Within r²SCAN+D3(BJ), C10H6Cl2AuI4N2 (space group P-1) (-2% biaxial strain in the (001) plane) is found to have an atomic volume of 17.6 Å^3/atom.
Within MS-PBEl, TiTaSe4 (space group C2/m) is found to have a computed bandgap of 0.00 eV.
Within r²SCAN+D3(BJ), W2MoS5Te (space group P3m1) is found to have an a-axis length of 3.226 angstrom, a c of 19.02 angstrom, a density of 7.281 g cm⁻³ and an average nearest-neighbour interatomic distance of 2.443 angstrom.
RhCo2Ni (space group Pmm2) (-0.75% biaxial strain in the (001) plane) was studied in r2SCAN, where its DOS within ~0.2 eV of E_F equals 0.621 states/eV per atom, its avg. Fermi velocity v_F equals 3.898 10⁵ m/s, its spin polarisation of the electronic states near the Fermi level equals -46.50 % and its largest atomic spin magnetic moment equals 1.998 μB.
Within HSE06+D3(BJ), Bi3Se4 (space group R-3m) (at 2 GPa) is found to have a computed bandgap of 0.00 eV.
In3GaP4O16 (space group C2) was studied in PBEsol, where its effective mass of electrons equals 0.29 m_0.
Within B3LYP, In5GaP5Sb (space group Pmm2) is found to have a computed bandgap of 1.04 eV.
NaUSe4 (space group R-3m) was studied in SevenNet-l3i5 (machine-learned potential) (remark: doubtful: it relaxed to a cell whose proportions differ from the given one's by over 8%), where its wavenumber of the lowest-lying optical phonon at the Brillouin zone centre (negative if imaginary) equals 42.11 cm^-1.
C14H20MnN2S10 (space group P-1) was studied in HSE06+D3(BJ), where its total magnetic moment per atom equals 0.11 Bohr magnetons per atom.
CaAuBi (space group P63/mmc) was studied in rev-vdW-DF2, where its atomic volume equals 27.7 Å^3/atom. Measurements on CaAuBi (F-43m) find a volume of 26.80 Å³/atom (diffraction).
Within rev-vdW-DF2, SnTeS4 (space group P-1) (-0.5% biaxial strain in the (100) plane) is found to have a harmonic average of the effective mass of holes over crystal directions of 0.900 m_0, a strain-induced change in total energy of 0.317 meV/atom and an avg. in-plane stress (+ = tension) of -0.330 GPa.
Mn2Fe3Sn3 (space group Pmmm) was studied in rMS-RPBEl, where its total magnetic moment per atom equals 1.78 Bohr magnetons per atom.
PtPd2Al (space group Fmmm) (-1% uniaxial strain along [100]) was studied in MACE-MPA-0 (machine-learned potential), where its atomic volume equals 15.1 Å^3/atom.
HfZr2N (space group Immm) was studied in PBEsol, where its S-wave velocity of the polycrystalline material equals 2.511 km s⁻¹ and its Debye temperature Θ_D from the average sound velocity equals 322.4 K.
Within PBEsol, Sr2MoO5 (space group C2) (remark: doubtful) is found to have a harmonic average of the effective mass of holes over crystal directions of 3.081 m_0.
Hf2ZrTiO8 (space group P-42m) (+1% biaxial strain in the (001) plane, other dimensions held) was studied in r2SCAN (remark: doubtful), where its effective mass of electrons equals 2.03 m_0.